First-principles data

PBEsol+D3 run on CsRbPb2Cl6 (Pmn2_1) (remark: doubtful: it includes the strain energy of another functional's geometry) finished: enthalpy of formation = -1.80 eV per atom
HSE06+D3(BJ) run on LaAt3 (Cmcm) finished: calculated lowest direct band-gap energy E_dir = 2.194 eV, hole eff. mass (directional harmonic avg.) = 0.391 m_e, arithmetic mean of the Voigt and Reuss shear moduli = 14.36 GPa, polycrystalline Young's modulus (Hill) = 36.02 GPa, VRH Poisson's ratio = 0.254
GGA-PBEsol run on GaIn3As3Sb (Cm) finished: θD from the mean sound velocity = 241.4 K
B1WC run on wurtzite CdTe finished: calculated lowest direct band-gap energy E_dir = 1.639 eV [experiment: CdTe (P63mc): band gap = 1.47 eV (film, UV-Vis absorption)]